Simulation summary

## high quartz (SiO₂), +1.6% (112̄0) biaxial strain
Tersoff (force field) results
cell volume per atom: 14.5 Å³/atom
experimental value: unstrained SiO2 (P6222): volume 13.23 Å³/atom (diffraction)

## In₄NPAs₂ (P4̄2m, No. 111)
PET-OMat-S (machine-learned potential) results
cell volume per atom: 24.9 Å³/atom

## ScNbO₄ (P4̄m2, No. 115), pressure: 2 GPa
GGA-PBE results
cell volume per atom: 10.7 Å³/atom

## IrCoNi₂Si₄ (Pm, No. 6)
SevenNet-0 (machine-learned potential) results
cell volume per atom: 12.6 Å³/atom

## MgCu2-type BaPd₂
GGA-PBE results
cell volume per atom: 22.0 Å³/atom

## W₂Sn₂S₇Se (Pm, No. 6)
r²SCAN+D3(BJ) results
cell volume per atom: 21.2 Å³/atom

## alpha-Sn (Fd-3m), at 2 GPa
GFN1-xTB (tight binding) results
cell volume per atom: 33.4 Å³/atom
experimental value: Sn (Fd-3m) at ambient pressure: volume 34.19 Å³/atom (diffraction)

## Al₅As₄Sb (Cm, No. 8)
GGA-PBEsol results
cell volume per atom: 24.1 Å³/atom

## Pb₂Si₄CGe₅ (P3m1, No. 156), pressure: 3 GPa
DFT-LDA results
cell volume per atom: 19.5 Å³/atom

## Ge5SiN8 (Pm)
PET-OMat-S (machine-learned potential) results
cell volume per atom: 12.3 Å³/atom

## Sr₂ZrSnO₆ (P4/mmm, No. 123), pressure: 6 GPa
GGA-PBE results
cell volume per atom: 13.8 Å³/atom

## Ba₂LaNbS₆ (C2/m, No. 12)
GGA-PBE results
cell volume per atom: 27.4 Å³/atom

## Ge5Si3 (Pmm2), -0.75% uniaxial strain along [100]
GFN1-xTB (tight binding) results
cell volume per atom: 23.4 Å³/atom

## SnSi₄ (C2, No. 5)
GGA-PBE results
cell volume per atom: 23.1 Å³/atom

## Zn₈SnSiGe₂ (I4/mmm, No. 139)
DFT-LDA results
cell volume per atom: 17.3 Å³/atom

## BaPbTi₂O₆ (Pmm2, No. 25)
SevenNet-0 (machine-learned potential) results
remark: doubtful: it relaxed to a cell whose proportions differ from the given one's by over 8%
cell volume per atom: 14.1 Å³/atom

## NaLaZr₂O₆ (Imm2, No. 44), +1.2% (001) biaxial strain
GGA-PBEsol results
cell volume per atom: 13.5 Å³/atom

## InAlN2 (Cm), -3% uniaxial strain along [100]
DFT-LDA results
cell volume per atom: 12.3 Å³/atom

## Y₂Re₄SiGeC₂ (Amm2, No. 38), -0.8% (001) biaxial strain
GGA-PBEsol results
cell volume per atom: 15.4 Å³/atom

## Fe₂Co₄PbSi (R3̄m, No. 166), +1% (0001) biaxial strain
GGA-PBE results
cell volume per atom: 12.8 Å³/atom

## Al₄NPAs₂ (Cm, No. 8), -3% (001) biaxial strain
MACE-MPA-0 (machine-learned potential) results
cell volume per atom: 18.3 Å³/atom

## beta-quartz GeO₂
AM05 results
cell volume per atom: 16.5 Å³/atom
experimental value: GeO2 (P42/mnm): volume 9.22 Å³/atom (diffraction)

## K₄V₅O₁₂ (P3̄m1, No. 164)
PBE+U results
cell volume per atom: 12.5 Å³/atom

## CeCu₂Ge₂ (I4/mmm, No. 139)
GGA-PBEsol results
cell volume per atom: 16.9 Å³/atom

## LaTaO₄ (P4̄m2, No. 115), pressure: 2.5 GPa
MACE-MPA-0 (machine-learned potential) results
cell volume per atom: 12.4 Å³/atom
experimental value: LaTaO4 (Cmc21) at ambient pressure: volume 13.70 Å³/atom (diffraction)

## VN (Fm3̄m, No. 225)
GGA-PBE results
cell volume per atom: 8.7 Å³/atom
experimental value: volume 8.82 Å³/atom (293 K, diffraction)

## WMoSe₄ (P3̄m1, No. 164)
PBE+D3(BJ) results
cell volume per atom: 19.8 Å³/atom

## NdAuAl4Ge2 (R-3m), -1% biaxial strain in the (10-10) plane
PET-OMat-S (machine-learned potential) results
cell volume per atom: 20.4 Å³/atom

## TiZrTe₄ (P2/m, No. 10)
rev-vdW-DF2 results
cell volume per atom: 28.1 Å³/atom

## Ba₄HfZrTi₂O₁₂ (Amm2, No. 38), +2% (100) biaxial strain
PET-OMat-S (machine-learned potential) results
cell volume per atom: 14.7 Å³/atom

## Na₈InHg₃Pb₄ (P6̄m2, No. 187), +1.5% (0001) biaxial strain
DFT-LDA results
cell volume per atom: 26.9 Å³/atom

## Al2SeS (P-6m2), +4.5% biaxial strain in the (0001) plane
PET-MAD-S 1.6+D3(BJ) (machine-learned potential) results
cell volume per atom: 24.7 Å³/atom